Computed values

We ran r2SCAN on the CsSnSb(110) surface (C2/m) (8.4 Å film) and found that its average nearest-neighbour interatomic distance is 3.203 Å, its geometric slab thickness excluding atomic radii is 7.036 Å and its smallest interatomic separation is 2.774 Å.
When the ZrRuFeSn(110) surface (F-43m) (4.4 Å film) is calculated with r²SCAN+rVV10, the mean density of states in a window of roughly ±0.2 eV centred on EF is 0.898 states/eV per atom, the electron spin polarization in an energy window around EF is -33.04 % and the maximum spin magnetic moment on a single atom is 2.546 μB.
When the ScAuGa(11-20) surface (P6_3/mmc) (8.8 Å film) is calculated with PBEsol, the calculated band gap is 0.00 eV.
When an As_{Ti}⁰ center in a sheet of Ti2SiAsTe2 (24-atom cell) is calculated with BEEF-vdW, the mean density of states in a window of roughly ±0.4 eV centred on EF is 0.382 states/eV per atom.
We ran PBEsol on Cu3Sn (I4/mmm) and found that its formation energy from the elements is 0.02 eV/atom. As measured, Cu3Sn (ε) has a formation enthalpy of -31 kJ/mol (298 K).
When a Te_{Cl} center (site 1 of 3) in CsAlCl4 (Pnma) (1 in 32) is calculated with PBEsol+D3(BJ), the total magnetization of the cell is 1 μB and the maximum spin magnetic moment on a single atom is 0.822 μB.
We ran HSE06 on the (100) surface of Ir3Se2Te4 (C2/m) (9.7 Å film) and found that its vacuum work function is 4.95 eV.
We ran r2SCAN on Sr4MgIn3 (R-3m) and found that its mean density of states in a window of roughly ±0.4 eV centred on EF is 0.573 states/eV per atom.
When the LaNb2O6(110) surface (C2/m) (14.7 Å film) is calculated with r2SCAN, the ionization potential is 3.72 eV.
When a Bi_{Sn} center (site 3 of 5) in SiSn (C2) (1 in 15) is calculated with PBEsol (remark: doubtful), the substitution energy E_sub is 0.77 eV.
We ran PBEsol on Zr substituting for Hf in Hf2Ta2AlC3 (P63/mmc) (25% Zr) and found that its mean density of states in a window of roughly ±0.4 eV centred on EF is 0.253 states/eV per atom.
We ran LDA on Mn2AlB2 MAB phase (Cmmm) and found that its mean density of states in a window of roughly ±0.4 eV centred on EF is 0.615 states/eV per atom, its electron spin polarization in an energy window around EF is 20.34 % and its maximum spin magnetic moment on a single atom is 0.446 μB. Experimentally, Mn2AlB2 (Cmmm) has an ordered moment of 0.71 μB (for Mn, 1.6 K, neutron powder diffraction).
We ran AM05 on Na2CdSiS4 (I-42m) and found that its directional harmonic mean hole mass ⟨1/mh*⟩⁻¹ is 1.063 m₀.
When the BaCuMnSe3(110) surface (Cmcm) (7.6 Å film) is calculated with optB88-vdW, the net magnetization is 0.67 μ_B/atom.
We ran HSE06 on ScB2C (Pmma) and found that its mean density of states in a window of roughly ±0.4 eV centred on EF is 0.205 states/eV per atom.
We ran HSE06 on ScAgZrSe4 (Imma) and found that its calculated width of the largest electronic gap close to EF is 0.983 eV and its calculated E_gap (HOMO-LUMO) is 0.983 eV.